DFT results

PET-OMat-S (machine-learned potential) run on HfWN2 in P-6m2, #187 finished: elastic stiffness constant C44 = 149.8 GPa, Hill-averaged Poisson ratio = 0.339, isotropic aggregate VP = 5.529 km/s, aggregate shear-wave velocity VS = 2.727 km/s, elastic Debye temperature θD = 408.1 K
rev-vdW-DF2 run on MoVS4 in P-6m2, at 0.5 GPa finished: average volume per atom = 17.3 Å³/atom
GW (G₀W₀@PBE) run on TiSi2C3 in P63mc finished: calculated min. direct gap = 1.786 eV
GGA-PBEsol run on HfZrO4 in P-4m2, -2% biaxial strain in the (001) plane finished: average volume per atom = 10.6 Å³/atom
PET-OMAD-S+D3(BJ) (machine-learned potential) run on TiGeSiN4 in Pm, #6 (remark: without LO-TO splitting) finished: highest-frequency Γ mode without LO–TO splitting = 966 cm^-1
GGA-PBEsol run on KH2N in I-4, at 2 GPa finished: average volume per atom = 15.9 Å³/atom [measured: KH2N (P21/m) at ambient pressure: volume = 13.86 Å³/atom (diffraction)]
MACE-MPA-0 (machine-learned potential) run on Mn6Pt5Cu in Pmmm, -1.6% biaxial strain in the (010) plane finished: strain energy Es = 2.994 meV atom⁻¹, half-trace of the in-plane stress tensor (compression negative) = -2.057 GPa
optB88-vdW run on CuAu-I-type GaSb0.5As0.5, -1.6% biaxial strain in the (100) plane finished: average volume per atom = 26.7 Å³/atom
r²SCAN run on tetragonal WSi2 finished: average DOS within approximately ±0.2 eV of the Fermi level = 0.070 states/eV per atom
PBEsol+D3(BJ) run on 2H-SiC in P63mc, -1.5% biaxial strain in the (10-10) plane finished: strain energy Es = 9.029 meV atom⁻¹, half-trace of the in-plane stress tensor (compression negative) = -8.894 GPa
PBE+D3(BJ) run on TiReS2Se2 in P-6m2, #187, -1.5% biaxial strain in the (0001) plane finished: average volume per atom = 18.1 Å³/atom
r²SCAN run on Mo4AlS8 in F-43m, #216, at 1.5 GPa finished: magnetic moment per atom = 0.08 μB/atom
PET-OMat-S (machine-learned potential) run on NiCu3Al4 in Pmmm, #47 (remark: without LO-TO splitting) finished: highest-frequency Γ mode without LO–TO splitting = 327 cm^-1
WC run on Ta2VN3 in P-3m1, #164, at 1.5 GPa finished: average DOS within approximately ±0.2 eV of the Fermi level = 0.571 states/eV per atom
MACE-MPA-0 (machine-learned potential) run on Pb3SnTi2O9 in P4mm, #99 finished: lowest Γ-point phonon frequency excluding acoustic modes (imaginary reported as negative) = 25.99 cm^-1
DFT-LDA run on VWCN in Pmm2, #25, on the lattice of TaWCN finished: average DOS within approximately ±0.2 eV of the Fermi level = 0.168 states/eV per atom, average vF = 2.843 10⁵ m/s